triclinic CuMg23Cd7GaO32(110) (P1) by DFT-r2SCAN (remark: may be polar) => surface energy per unit area 1.3 J m⁻²
TlCuMg17Cd5S24 (P1), (011) surface by DFT-r2SCAN => surface energy per unit area 0.6 J m⁻²
CrB-type ScSi(111) by DFT-r2SCAN => vacuum work function 4.1 eV
Ta3NbNi2 (Fmm2), (110) surface, no spin by DFT-r2SCAN => surface energy per unit area 2.8 J m⁻²
wolframite-type ZnMoO4(010) by r2SCAN+U+rVV10 => valence band maximum below the vacuum level 7.4 eV
trigonal Na2ThN2(11-20) (P-3m1), atoms: as cut by r2SCAN+rVV10 => ionisation potential from a semi-local functional 4.01 eV, electron affinity Eea calculated with a semilocal XC functional 1.74 eV
Hf3In2C2 (P-3m1) by DFT-PBEsol => calculated density 10.98 g/cm³, energy relative to the most stable decomposition products 27 meV/atom, density of states at the Fermi level 0.36 per eV per atom
orthorhombic CsTa68S8 (Cmmm) by DFT-r2SCAN => average volume per atom 19 Å³ per atom
rhombohedral Li7TaO6 (R3) by DFT-r2SCAN => average volume per atom 9 Å³ per atom
tetragonal PtAg3 (I4/mmm) by DFT-r2SCAN (remark: with spin-orbit coupling) => energy relative to the most stable decomposition products 43 meV/atom
π-SmBO3 (C2/c) by DFT-r2SCAN => B0 171 GPa
tetragonal InGaS2 (I4/mcm) by DFT-r2SCAN => average volume per atom 23 Å³ per atom
TeSO5 (P-1) by r2SCAN+D4 => calculated density 4.22 g/cm³, energy relative to the most stable decomposition products -18 meV/atom
trigonal BiGeSbO6 (P312) by the study of doping limits (r2SCAN, against HSE06's band edges) => p-type Fermi level limit above Ev 1.25 eV, n-type doping limit below the conduction band minimum 1.43 eV
cubic HgSc2F6 (Fd-3m) by DFT-HSE06 => calculated energy band gap 4.5 eV
tetragonal NaSr3SiS3 (P-42m) by DFT-r2SCAN => ΔEf -1.8 eV/atom
orthorhombic RbBa2Sr2Ca2H5S4 (Ccce) by an estimate of Ce³⁺'s light (PBEsol ΔSCF and a learned potential's force constants, scaled to measurement) => predicted energy of the 5d–4f luminescence of Ce³⁺ 1.61 eV
tetragonal RbPt2In3 (P4/nmm) by r2SCAN+rVV10 => net magnetic moment μ 0.0 μ_B/atom
trigonal Zn20W6ON24Te (P3) by DFT-r2SCAN => net magnetic moment μ 0.0 μ_B/atom
K2SrO2 (Pbcn) by r2SCAN+rVV10 => shear modulus μ 15 GPa, tensile modulus 39 GPa
CsLi2Au4 (P4/mmm) by DFT-r2SCAN => calculated energy band gap 0.0 eV
Rb3W2O8 (P2/c) by DFT-HSE06 => calculated energy band gap 2.5 eV
tetragonal LaPrSn6 (P4/mmm) by DFT-r2SCAN => average volume per atom 27 Å³ per atom
tetragonal Zn8Be8Ge15OsN32 (P-4) by B3LYP => calculated energy band gap 2.1 eV
monoclinic TlCaF5·H2O (Cm) by DFT-HSE06 => calculated direct band gap 3.35 eV
tetragonal Cu4Ga3AlTe8 (P-4m2), H_i center by the study of a defect (r2SCAN+rVV10, against HSE06's band edges) => defect formation energy at mid-gap under the most favorable growth conditions 1.86 eV
rhombohedral Na2CoTeO6 (R3) by r2SCAN+U => B0 92 GPa
Fe3Ga2Al (Imma) by DFT-r2SCAN => average volume per atom 13 Å³ per atom
monoclinic Mn3Rh4PdAgIn3(001) (P2_1), slab: large by RPBE => adsorption energy of atomic hydrogen at the GGA-RPBE level -0.15 eV
triclinic CsAuSn15Te15 (P1) by DFT-r2SCAN => shear modulus μ 12 GPa, tensile modulus 31 GPa
Ti3TaC4 (Pm-3m), (100) surface, slab: large by RPBE => DFT-RPBE OH adsorption energy -0.10 eV
tetragonal TaWAu (P4/nmm) by DFT-PBEsol => ΔEf -0.1 eV/atom